Computed values

[GGA-PBEsol] rhombohedral Cd1 H6 Pt1 [R-3] (remark: doubtful): hole eff. mass (directional harmonic avg.) = 0.390 m_e
[GW (G0W0@PBE)] monoclinic O6 Sn1 Ti2 [C2]: calculated E_gap = 5.65 eV
[SevenNet-l3i5 (machine-learned potential)] A15 Nb3Sb, (001) biaxial strain, ε = -1.6%: strain energy per atom = 8.865 meV/atom, mean biaxial stress (tension positive) = -4.785 GPa
[PET-MAD-S 1.6 (machine-learned potential)] Ba2LaTaO6 [C2/m], +1% biaxial strain in the (001) plane: V/N = 16.3 Å³ per atom
[revPBE] trigonal Ga1 In1 N2 [P3m1]: formation energy from the elements = -0.12 eV/atom
[PET-OMAD-S (machine-learned potential)] Si8C7Ge [Pm], +1% biaxial strain in the (001) plane, other dimensions held: strain energy per atom = 3.410 meV/atom, mean biaxial stress (tension positive) = 4.630 GPa
[GGA-PBE] Heusler TiFe2Sn [Fm-3m], (001) biaxial strain, ε = -1%: calculated E_gap = 0.00 eV
[SevenNet-0+D3(BJ) (machine-learned potential)] hexagonal silica [P6322], (0001) biaxial strain, ε = +2.4% (remark: without LO-TO splitting): highest Γ-point phonon frequency = 1229 1/cm [experiment: unstrained SiO2 (P42/mnm): highest zone-centre phonon = 966.2 cm⁻¹ (Raman)]
[GGA-PBE] hexagonal Ba2 H3 N1 Se6 [P-62m] (remark: doubtful: the gap is so narrow that the bands may be inverted): average electron effective mass = 0.50 m_e
[PET-OMat-S (machine-learned potential)] monoclinic O4 Pt1 W1 [P2/c]: lowest Γ-point phonon frequency excluding acoustic modes (imaginary reported as negative) = -69.59 1/cm
[GGA-PBE] trigonal Mg1 Se2 Zn1 [P3m1]: hole eff. mass (directional harmonic avg.) = 0.348 m_e
[GGA-PBE] orthorhombic titanium monosilicide [Cmmm], -1% [001] uniaxial strain: density of electronic states g(E) within roughly 0.2 eV on either side of the Fermi level = 0.541 states/eV per atom
[r²SCAN] η-AuSn4 [Ccce]: V/N = 25.3 Å³ per atom [experiment: AuSn4 (Aea2): volume = 24.84 Å³/atom (diffraction)]
[r²SCAN] In2AsBi [P-4m2]: formation energy from the elements = 0.04 eV/atom
[PET-OMat-S (machine-learned potential)] tetragonal Al2 Ga1 [I4/mmm]: V/N = 17.0 Å³ per atom
[PET-OMAD-S (machine-learned potential)] GeSi5 [P3m1]: formation energy from the elements = 0.01 eV/atom
[GGA-PBEsol] rhombohedral Pd4 S5 Se3 [R3], (0001) biaxial strain, ε = -1.6%: density of electronic states g(E) within roughly 0.4 eV on either side of the Fermi level = 0.579 states/eV per atom, strain energy per atom = 4.070 meV/atom, mean biaxial stress (tension positive) = -2.167 GPa
[GGA-PBEsol] Li3Zn [Fm-3m]: V/N = 15.9 Å³ per atom
[LDA] orthorhombic Ge3 Si2 Sn1 [Imm2], -3% [010] uniaxial strain: lowest Γ-point phonon frequency excluding acoustic modes (imaginary reported as negative) = 59.56 1/cm
[PET-OMAD-S (machine-learned potential)] GeSi3 [P-4m2], +2.4% biaxial strain in the (100) plane (remark: without LO-TO splitting): highest Γ-point phonon frequency = 469 1/cm [experiment: Si0.75Ge0.25 (diamond-type random alloy, Fd-3m): highest zone-centre phonon = 502 cm⁻¹ (film, 300 K, Raman scattering)]
[GGA-PBEsol] IrCuAl2 [P3m1]: V/N = 14.1 Å³ per atom
[GLLB-SC] antimony triiodide, 2D sheet, ε_biax = -1.6% in plane: calculated lowest direct bandgap = 3.604 eV
[HSE06@PBE] cubic Al4 Mg1 O8 Zn1 [F-43m], (001) biaxial strain, ε = +1.2%: calculated lowest direct bandgap = 6.030 eV
[GGA-PBE] monoclinic Cr1 Mo3 O12 [Pm], with the lattice vectors of WMo3O12 (remark: doubtful): calculated E_gap = 0.78 eV
[GGA-PBE] zinc-blende gallium bismuthide [F-43m], (110) biaxial strain, ε = -2%: lowest Γ-point phonon frequency excluding acoustic modes (imaginary reported as negative) = 172.6 1/cm
[GFN1-xTB (tight binding)] orthorhombic Al1 Ga5 P6 [C222]: V/N = 22.3 Å³ per atom
[RPBE] hexagonal Bi1 Mg1 [P-6m2], (0001) biaxial strain, ε = +2%: density of electronic states g(E) within roughly 0.2 eV on either side of the Fermi level = 0.526 states/eV per atom, ⟨vF⟩ = 9.745 10⁵ m/s
[vdW-DF-C09] WMoO6 [Cmm2], +1% uniaxial strain along [100] (remark: doubtful): hole eff. mass (directional harmonic avg.) = 1.805 m_e
[GGA-PBE] orthorhombic Pb3 S2 Se2 Sn1 [Pmmm], -3% [100] uniaxial strain: V/N = 27.8 Å³ per atom
[revPBE] Mo1 Se1 Te1, 2D sheet, uniaxially strained in-plane by -0.75%, normal to a shortest lattice vector: average electron effective mass = 0.62 m_e
[SevenNet-0 (machine-learned potential)] AuFeTe2 [Cm] (remark: doubtful): V/N = 28.7 Å³ per atom
[GGA-PBE] orthorhombic Cd1 Hg2 Te5 Zn2 [Imm2]: formation energy from the elements = -0.33 eV/atom